According to HSE06, tetragonal Cr1 K1 Li1 O4 [I-4] has a cell parameter a of 5.557 Å, a unit-cell parameter c of 8.014 Å, a ρ_calc of 2.174 g cm⁻³, a nearest-neighbor distance averaged over all atoms of 1.841 Å, a min. O–1NN distance of 1.630 Å and a longest O–X distance (X = first-shell neighbor) of 1.630 Å. At the r2SCAN level, Cu5Au5Sn2 [P2] (at 7.5 GPa) shows a cell parameter a of 5.329 Å, a lattice parameter b of 4.627 Å, a unit-cell parameter c of 7.359 Å, a ρ_calc of 14.13 g cm⁻³, a nearest-neighbor distance averaged over all atoms of 2.669 Å and a min. Sn–1NN distance of 2.663 Å. At the r2SCAN level, BaPbTi2O6 [Amm2] shows a cell parameter a of 7.881 Å, a lattice parameter b of 5.662 Å, a unit-cell parameter c of 5.724 Å, a ρ_calc of 6.973 g cm⁻³ and a nearest-neighbor distance averaged over all atoms of 2.034 Å. According to r2SCAN, rhombohedral Al1 In1 O3 [R3c] has a cell parameter a of 5.141 Å, a unit-cell parameter c of 13.33 Å, a ρ_calc of 6.196 g cm⁻³, a nearest-neighbor distance averaged over all atoms of 1.929 Å, a min. In–1NN distance of 2.103 Å and a longest In–X distance (X = first-shell neighbor) of 2.276 Å. According to r2SCAN+D3(BJ), monoclinic ordered WTe1.75S0.25 [Pm] (biaxial ε∥ = -0.75%, (001) plane) has a cell parameter a of 6.118 Å, a lattice parameter b of 3.428 Å, a unit-cell parameter c of 14.27 Å, a ρ_calc of 9.217 g cm⁻³, a nearest-neighbor distance averaged over all atoms of 2.683 Å and a min. W–1NN distance of 2.506 Å. According to HSE06+D3, orthorhombic C2H3P [Cmc21] (pressure: 3 GPa) has a cell parameter a of 5.742 Å, a lattice parameter b of 5.108 Å, a ρ_calc of 1.475 g cm⁻³, a nearest-neighbor distance averaged over all atoms of 1.224 Å, a min. P–1NN distance of 1.536 Å and a longest P–X distance (X = first-shell neighbor) of 1.536 Å. According to PBEsol, UAs [Pm-3m] has a cell parameter a of 3.448 Å, a ρ_calc of 12.68 g cm⁻³, a nearest-neighbor distance averaged over all atoms of 2.986 Å and a d_min(U–any atom) of 2.986 Å. Experiment gives UAs (NaCl type, Fm-3m) a density of 10.81 g/cm³. At the r2SCAN+D3(BJ) level, monoclinic ordered HgSe0.75S0.25 [Pm] shows a cell parameter a of 4.414 Å, a lattice parameter b of 6.551 Å, a unit-cell parameter c of 7.411 Å, a ρ_calc of 8.302 g cm⁻³ and a nearest-neighbor distance averaged over all atoms of 2.456 Å. At the r2SCAN level, monoclinic ordered Cs2Mg0.5Cd0.5Sn [C2/m] (C2/m-ordered, unlike-pair fraction 100%) shows a cell parameter a of 9.021 Å, a lattice parameter b of 12.12 Å, a unit-cell parameter c of 6.910 Å, a ρ_calc of 3.982 g cm⁻³ and a nearest-neighbor distance averaged over all atoms of 3.422 Å. According to r2SCAN, tetragonal ordered InP0.8Sb0.2 [I-4m2] (+0.75% [001] uniaxial strain) has a cell parameter a of 4.259 Å, a unit-cell parameter c of 30.34 Å, a ρ_calc of 4.946 g cm⁻³, a nearest-neighbor distance averaged over all atoms of 2.597 Å, a min. Sb–1NN distance of 2.772 Å and a longest Sb–X distance (X = first-shell neighbor) of 2.772 Å. At the HSE06+D3 level, nitronium nitrate (N2O5) (pressure: 2 GPa) shows a cell parameter a of 5.358 Å, a unit-cell parameter c of 6.253 Å, a ρ_calc of 2.308 g cm⁻³, a nearest-neighbor distance averaged over all atoms of 1.194 Å, a min. N–1NN distance of 1.122 Å and a longest N–X distance (X = first-shell neighbor) of 1.249 Å. Measurements on N2O5 (P63/mmc) at ambient pressure find a = 5.45, c = 6.66 Å (293 K). Measurements on N2O5 (hexagonal, P63/mmc) at ambient pressure find a density of 2.05 g/cm³ (288 K). At the r2SCAN level, Hf2Zr3N4 [P-3m1] (at 12 GPa) shows a cell parameter a of 3.170 Å, a unit-cell parameter c of 13.00 Å, a ρ_calc of 10.08 g cm⁻³, a nearest-neighbor distance averaged over all atoms of 2.235 Å, a min. Hf–1NN distance of 2.201 Å and a longest Hf–X distance (X = first-shell neighbor) of 2.220 Å. At the r2SCAN level, NaCuZrS3 [Cmcm] shows a cell parameter a of 3.703 Å, a lattice parameter b of 12.93 Å, a unit-cell parameter c of 9.779 Å, a ρ_calc of 3.886 g cm⁻³ and a nearest-neighbor distance averaged over all atoms of 2.435 Å. Experimentally, it has a = 3.688, b = 12.838, c = 9.726 Å (single crystal, single-crystal X-ray diffraction, on the paper's own axes). At the r2SCAN level, monoclinic Bi2 O10 Te3 [C2/c] (biaxial ε∥ = -0.75%, (001) plane) shows a cell parameter a of 16.14 Å, a lattice parameter b of 7.769 Å, a unit-cell parameter c of 8.229 Å, a ρ_calc of 6.610 g cm⁻³, a nearest-neighbor distance averaged over all atoms of 1.908 Å and a min. Bi–1NN distance of 2.210 Å. According to r2SCAN, tetragonal Ge2 Nb1 Sc2 Ti1 [P-4m2] (biaxial ε∥ = -3%, (001) plane) has a cell parameter a of 3.795 Å, a unit-cell parameter c of 7.486 Å, a ρ_calc of 5.790 g cm⁻³, a nearest-neighbor distance averaged over all atoms of 2.730 Å, a min. Sc–1NN distance of 2.758 Å and a longest Sc–X distance (X = first-shell neighbor) of 2.876 Å. According to PBEsol, triclinic ordered AgAl0.25Ga0.75Te2 [P1] has a cell parameter a of 7.483 Å, a lattice parameter b of 8.158 Å, a unit-cell parameter c of 8.311 Å, a ρ_calc of 6.070 g cm⁻³ and a nearest-neighbor distance averaged over all atoms of 2.664 Å.